Simulation summary

r2SCAN, from the Fermi surface predicts that CaZnSiH (space group P4/nmm) has a mean plasma frequency of 4.76 eV. r2SCAN gives the (10-17) surface of Mg10N (space group R-3m) a surface energy of 0.77 J/m². full matrix elements in PBEsol, on HSE06's bands gives hexagonal InGaO3 (space group P63/mmc) an electron mobility μe (full matrix elements) of 360 cm²/(V s). r2SCAN predicts that the (103) surface of GePoO4 (space group I41/a) has a surface energy of 0.76 J/m². In the lab, Fe4Sr4O11 (Cmmm) shows an ordered moment of 3.55 μB (orthorhombic oxygen-vacancy-ordered perovskite, powder, for Fe, neutron diffraction). r2SCAN+U gives Fe4Sr4O11 (space group No. 65) a maximum local moment m_max of 3.84 μ_B, a saturation magnetisation μ_0M_s of 0.00 T and a FM stabilisation energy against the most favourable competing order of -119 meV per magnetic atom. r2SCAN predicts that ReMoSi2 (space group No. 187) has an average volume per atom of 14.4 A^3/atom. HSE06 predicts that HgCu2SiTe2S2 (space group No. 5) has a calculated direct band gap of 1.01 eV. r2SCAN predicts that CrB-type CaSi (space group Cmcm) (spin-orbit: if heavy) has a phonon-limited resistivity at 300 K along the most conductive direction (r2SCAN, with any spin-orbit correction) of 23.79 micro-ohm cm, a resistivity along the most resistive direction divided by that along the least resistive (r²SCAN, any spin-orbit correction included) of 2.89, a Ziman resistivity ρe-ph at T = 77 K (r²SCAN plus SOC correction, if any) of 3.76 micro-ohm cm, a d ln ρe-ph/dT at T = 300 K (r2SCAN, SOC-corrected where applicable) of 0.392 % per K, a r2SCAN Drude scattering time τ of electrons at 300 K, including any SOC correction of 18.1 fs and an ωp (r2SCAN + SOC correction, if any) of 2.70 eV. r2SCAN predicts that InPtLi2 (space group No. 216) has a calculated density of 8.49 g/cm3, an E_compound − E_competing phases of -48 meV atom⁻¹, a crystal binding energy relative to isolated atoms of 3.44 eV/atom and a density of states at the Fermi level of 0.34 per eV per atom. r2SCAN+U predicts that K4Cu3O5B (space group No. 81) has an average volume per atom of 17.9 A^3/atom. vdW-DF3-opt2 predicts that Mo2SnO8 (space group No. 12) has a calculated density of 4.72 g/cm3 and an E_compound − E_competing phases of 54 meV atom⁻¹. r2SCAN gives Sc2SrO4 (space group No. 63) a calculated direct band gap of 3.41 eV.